First-principles data

Q: What does r2SCAN give for B19 VPt?
A: The volume per atom is 14.1 Å³/atom.
Experiment gives VPt (P4/mmm) a volume of 14.08 Å³/atom (diffraction).

Q: What does PET-OMat-S (machine-learned potential) give for RuCo2CuAl4 (space group I4/mmm) (biaxial ε∥ = -0.75%, (001) plane)?
A: The volume per atom is 12.4 Å³/atom.

Q: What does r2SCAN give for Ba3Co (space group Cmmm)?
A: The volume per atom is 47.4 Å³/atom.

Q: What does HSE06 give for NaLaNiCuAs2 (space group P-6m2) (biaxial ε∥ = -0.8%, (0001) plane)?
A: The volume per atom is 20.2 Å³/atom.

Q: What does MACE-MPA-0 (machine-learned potential) give for K4Ta3NbO12 (space group Im-3m) (biaxial ε∥ = +1%, (111) plane)?
A: The volume per atom is 13.3 Å³/atom.

Q: What does PET-OMat-S (machine-learned potential) give for CuNbO3 (space group R-3)?
A: The volume per atom is 11.8 Å³/atom.
In the lab, CuNbO3 (C2/m) shows a volume of 13.54 Å³/atom (diffraction).

Q: What does CHGNet 0.3.0 (machine-learned potential) give for Pt5Cu7 (space group Cm) (biaxial ε∥ = +1.5%, (001) plane)?
A: The volume per atom is 13.7 Å³/atom.

Q: What does r2SCAN give for Rb2Si3Te5 (space group C2/m)?
A: The volume per atom is 35.2 Å³/atom.

Q: What does PBEsol give for HfFe6Ge6 (space group P6/mmm) (biaxial ε∥ = -2.4%, (10-10) plane)?
A: The volume per atom is 12.7 Å³/atom.
Measurements on unstrained HfFe6Ge6 (P6/mmm) find a volume of 13.48 Å³/atom (diffraction).

Q: What does EAM (force field) give for Fe7Co2Al3 (space group Cm)?
A: The volume per atom is 12.4 Å³/atom.

Q: What does rev-vdW-DF2 give for GaCl3 (space group P21/c) (at 8 GPa)?
A: The volume per atom is 19.4 Å³/atom.
In the lab, GaCl3 (C2/m) at ambient pressure shows a volume of 29.31 Å³/atom (diffraction).

Q: What does rev-vdW-DF2 give for 1T-HfTe2 (space group P-3m1)?
A: The volume per atom is 29.8 Å³/atom.

Task: estimate the PBEsol result for LuScTa2N4O2 (space group Fmm2).
Answer: volume per atom 11.8 Å³/atom

Task: estimate the PBEsol result for CdCr2VO6 (space group R3) (R3 atomic arrangement with 12% mixed pairs).
Answer: volume per atom 10.2 Å³/atom

Q: What does MACE-MPA-0 (machine-learned potential) give for TaCo2Al (space group Fm-3m) (biaxial ε∥ = -2%, (110) plane)?
A: The volume per atom is 12.6 Å³/atom.

Task: estimate the SevenNet-0 (machine-learned potential) result for FeCo3Zn4 (space group P4/mmm) (+1.5% biaxial strain in the (001) plane).
Answer: volume per atom 12.3 Å³/atom

Q: What does PBEsol give for Zr7Te (space group Fm-3m)?
A: The volume per atom is 21.7 Å³/atom.

Task: estimate the PBEsol result for Cu2GeSe3 (space group Fdd2).
Answer: volume per atom 21.3 Å³/atom
In the lab, Cu2GeSe3 (Cc) shows a volume of 21.48 Å³/atom (293 K, diffraction).

Task: estimate the r²SCAN-L result for ordered Zn0.25Cd0.75S (space group I-42m).
Answer: volume per atom 24.0 Å³/atom

Q: What does PBEsol give for stannite-type Cu2ZnGeSe4 (ε_[110] = +3%, uniaxial)?
A: The volume per atom is 21.6 Å³/atom.
Experimentally, unstrained Cu2ZnGeSe4 (I-42m) has a volume of 21.73 Å³/atom (diffraction).

Task: estimate the PBEsol result for In3Ga3PSb5 (space group Pmm2).
Answer: volume per atom 23.7 Å³/atom

Q: What does r2SCAN give for HgSe (space group P3221) (ε_[1-100] = +2.4%, uniaxial)?
A: The volume per atom is 28.2 Å³/atom.
In experiments on unstrained HgSe (F-43m), the volume is 28.07 Å³/atom (diffraction).

Task: estimate the PBEsol result for NaLa2TaO6 (space group P21/c) (biaxial ε∥ = -1%, (001) plane).
Answer: volume per atom 13.6 Å³/atom

Q: What does r2SCAN give for Ni2CoAl3 (space group Cmmm)?
A: The volume per atom is 11.6 Å³/atom.

Task: estimate the rVV10 result for ordered SnS1.75Te0.25 (space group P3m1).
Answer: volume per atom 24.4 Å³/atom

Task: estimate the PBEsol result for CoMn (space group P3m1).
Answer: volume per atom 10.2 Å³/atom

Q: What does PBEsol give for Rb3KZn2Pb2 (space group Pm)?
A: The volume per atom is 38.1 Å³/atom.

Task: estimate the HISS result for MoP2 (space group Cmc21) (at 9 GPa).
Answer: volume per atom 13.7 Å³/atom

Task: estimate the PBEsol result for Fe4Ni2ZnGa (space group P-4m2).
Answer: volume per atom 11.3 Å³/atom

Task: estimate the PBEsol result for Ta5B6 (space group Cmmm).
Answer: volume per atom 10.5 Å³/atom
Experimentally, Ta5B6 (Cmmm) has a volume of 10.61 Å³/atom (diffraction).

Task: estimate the CHGNet 0.3.0 (machine-learned potential) result for Sr2LaWO6 (space group C2/m).
Answer: volume per atom 15.5 Å³/atom

Q: What does PET-MAD-S 1.6 (machine-learned potential) give for In3AlGa2P3Sb3 (space group P31c)?
A: The volume per atom is 27.3 Å³/atom.